| compound | space group | case | experimental value | functional | remark | result |
|---|---|---|---|---|---|---|
| monoclinic K$_2$GeSe$_4$ | P2$_1$/c, no. 14 | - | - | hybrid DFT (HSE06) | - | calculated electronic band gap 2.7 eV |
| orthorhombic ZrScGe$_4$ | Amm2, no. 38 | - | - | DFT (r2SCAN) | - | shear modulus G 73 GPa; Young's modulus 176 GPa |
| monoclinic Cr$_2$Cs$_6$O$_7$ | P2$_1$/c, no. 14 | - | - | hybrid DFT (HSE06) | - | E$_{form}$ -1.7 eV per atom |
| rhombohedral SrB$_2$S$_4$ | R$\bar{3}$, no. 148 | - | - | DFT (r2SCAN) | - | E$_{form}$ -1.1 eV per atom |
| TaFePt6 | P4/mmm | - | - | DFT (r2SCAN) | - | E$_{form}$ -0.6 eV per atom |
| tetragonal In$_8$Cu$_7$LiTe$_{16}$ | I$\bar{4}$, no. 82 | (101) slab | - | DFT (r2SCAN) | may be polar | surface energy γ 0.4 J m-2 |
| orthorhombic InYSe$_3$ | Pnma, no. 62 | - | - | the study of doping limits (r²SCAN+rVV10, against HSE06's band edges) | - | p-type pinning level E$_{pin}$ − E$_{VBM}$ -0.20 eV; E$_{CBM}$ − E$_{pin}$ for n-type doping 0.09 eV; minimum of the electron and hole doping limits -0.20 eV |
| hexagonal Ni$_5$Ca | P6/mmm, no. 191 | - | - | DFT (r2SCAN) | - | magnetization M 0.4 μB/atom |
| rhombohedral Ta$_3$N | R$\bar{3}$m, no. 166 | - | - | DFT (r2SCAN) | - | volume per atom 15 Å3/atom |
| orthorhombic Al$_4$NiCa | Cmcm, no. 63 | (112) slab, no spin | - | DFT (r2SCAN) | - | work function Φ 4.0 eV |
| hexagonal AgMgY | P$\bar{6}$2m, no. 189 | neutral vacancy on the Y sublattice | - | DFT (r2SCAN) | - | net moment change per monovacancy (ΔM$_{vac}$) 0.00 μB |
| rhombohedral GaInZnO$_4$ | R3m, no. 160 | - | GaInZnO4 (R-3m): band gap = 3.27 eV (powder, optical gap), density = 6.1 g/cm³ (single crystal, epitaxial film, X-ray reflectivity) | HSE06+D3 | - | calculated minimum direct band gap 3.14 eV; calculated band-gap energy (incl. SOC) 3.13 eV; crystal density 6.52 g/cm^3; energy relative to competing phases 24 meV per atom |
| orthorhombic GaZn$_2$O$_2$N | Cmc2$_1$, no. 36 | - | - | DFT (r2SCAN) | - | crystal density 5.85 g/cm^3; energy relative to competing phases 6 meV per atom; crystal binding energy relative to isolated atoms 4.02 eV per atom |
| Rh2Zr4Te13 | C2/m | - | - | r²SCAN+rVV10 | - | bulk modulus 28 GPa |
| triclinic Sn$_3$TiCa$_4$Si$_4$O$_{20}$ | P$\bar{1}$, no. 2 | - | - | r²SCAN+rVV10 | - | shear modulus G 60 GPa; Young's modulus 157 GPa |
| tetragonal Pb$_2$CsI$_5$ | I4/mcm, no. 140 | (103) slab | - | r²SCAN+rVV10 | - | surface energy γ 0.2 J m-2 |
| tetragonal SnHg$_2$SiP$_4$ | I$\bar{4}$, no. 82 | (103) slab | - | r²SCAN+rVV10 | - | surface energy γ 0.8 J m-2 |
| Pr3CoC4 | C2/m | (510) surface, no spin | - | DFT (r2SCAN) | - | work function Φ 2.7 eV |
| hexagonal Ga$_2$CoHf$_6$ | P$\bar{6}$2m, no. 189 | - | - | DFT (r2SCAN) | the magnetic order is undecided | largest atom-resolved magnetic moment 0.08 μB; magnetisation μ$_{0M}$ 0.02 T; magnitude of the spin polarisation P at the Fermi energy 12 % |
| rhombohedral MgCaO$_2$ | R$\bar{3}$m, no. 166 | - | - | hybrid DFT (HSE06) | - | calculated minimum direct band gap 6.05 eV |
| orthorhombic FeSrNaF$_6$ | P2$_1$2$_1$2$_1$, no. 19 | (112) slab | - | r²SCAN+U | - | surface energy γ 0.5 J m-2 |
| Mg2InTaO6 | R3 | - | - | evGW0 from r²SCAN | - | minimum direct band gap (evGW0) 6.68 eV |
| C54 TiSi$_2$ | Fddd, no. 70 | - | - | RPBE | - | RPBE ΔE$_{ads}$(*H) -0.119 eV |
| orthorhombic Ni$_5$NaGe$_3$ | Cmcm, no. 63 | (021) slab, slab: large | - | RPBE | - | RPBE ΔE$_{ads}$(*H) -0.53 eV; RPBE ΔE$_{ads}$(*S) -1.36 eV; hydrogen adsorption energy minus sulfur adsorption energy calculated with the RPBE functional 0.83 eV |